First-principles data

η-AuSn4 in Ccce, neutral Sn vacancy by DFT (r2SCAN) -> change in net magnetic moment per vacancy 0.00 μ_B
Mn2PtTe40Zn37 in #6 by r²SCAN+rVV10 -> largest local moment 4.33 μ_B, saturation magnetisation μ_0M_s 0.00 T, E(lowest non-FM order) − E(FM) -2 meV per magnetic atom
AgBa8F8Li3Na4Te8 in #25 by r²SCAN+rVV10 -> formation energy from the elements -2.52 eV/atom
CuInMg2O16W4 in #13 by hybrid DFT (HSE06) -> formation energy from the elements -2.13 eV/atom
Ge6Ir2Ni in #71, (101) slab by RPBE (remark: on (101), next to Ni) -> dissociative adsorption barrier of gas-phase H2 (RPBE) 0.75 eV, RPBE transition-state energy for H2 dissociation 0.75 eV
H2MgO6Pt2 in #176 by DFT (r2SCAN) -> bulk modulus 43 GPa
AlInN2 in #8, Zr incorporated on the Al sublattice (Zr(Al)) by the study of a defect (r²SCAN+rVV10, against HSE06's band edges) -> defect formation energy at mid-gap under the most favorable growth conditions -0.02 eV
In17Mo2O36PaTc in #1 by DFT (r2SCAN) -> formation energy from the elements -1.95 eV/atom
Mn2TiW in #225 by DFT (r2SCAN) -> bulk modulus 259 GPa
As2GaLiZn in #115, (100) slab by r²SCAN+rVV10 -> surface energy per unit area 0.74 J/m²
AlCu2GaTe4 in #31 by hybrid DFT (HSE06) -> theoretical lowest direct bandgap 1.25 eV, theoretical Eg^SOC 1.05 eV; vs experiment: AlCu2GaTe4 (alloy, I-42d): band gap 1.42 eV (nanostructure), band gap 1.45 eV (nanostructure)
Ba3O8 in #2 by r²SCAN+rVV10 -> largest local moment 0.54 μ_B, saturation magnetisation μ_0M_s 0.00 T, E(lowest non-FM order) − E(FM) -2.1 meV per magnetic atom